Simulation summary

- α-GeS, +3.6% equibiaxial strain in (100), other strain components zero: DFT (LDA) (remark: without LO-TO splitting) highest phonon wavenumber at q = 0 (without LO–TO splitting) 312 cm-1
- ordered Si0.5Ge0.5 (P63mc, no. 186), -3% equibiaxial strain in (0001): DFT (LDA) (remark: without LO-TO splitting) highest phonon wavenumber at q = 0 (without LO–TO splitting) 526 cm-1; vs experiment: Si0.5Ge0.5 (diamond-type random alloy, Fd-3m): highest zone-centre phonon 490 cm⁻¹ (film, 300 K, Raman scattering)
- Sn5C3Ge2 (P3m1): PET-MAD-S 1.6 (machine-learned potential) (remark: without LO-TO splitting) highest phonon wavenumber at q = 0 (without LO–TO splitting) 624 cm-1
- Hg2AsBr (P3m1), on the lattice of Cd2AsBr: MACE-MPA-0 (machine-learned potential) (remark: without LO-TO splitting) highest phonon wavenumber at q = 0 (without LO–TO splitting) 186 cm-1
- ZnMg2O3 (P-3m1, no. 164): SevenNet-0 (machine-learned potential) (remark: without LO-TO splitting) highest phonon wavenumber at q = 0 (without LO–TO splitting) 594 cm-1
- In2KCP (P4mm, no. 99): DFT (PBE) (remark: without LO-TO splitting) highest phonon wavenumber at q = 0 (without LO–TO splitting) 362 cm-1
- MoSTe (R3m, no. 160), +3.6% equibiaxial strain in (0001), other strain components zero: PET-OMat-S+D3(BJ) (machine-learned potential) (remark: without LO-TO splitting) highest phonon wavenumber at q = 0 (without LO–TO splitting) 396 cm-1
- ordered In0.5Al0.5P0.5As0.5 (P3m1, no. 156), -1.6% equibiaxial strain in (0001): revPBE+D3(BJ) (remark: without LO-TO splitting) highest phonon wavenumber at q = 0 (without LO–TO splitting) 417 cm-1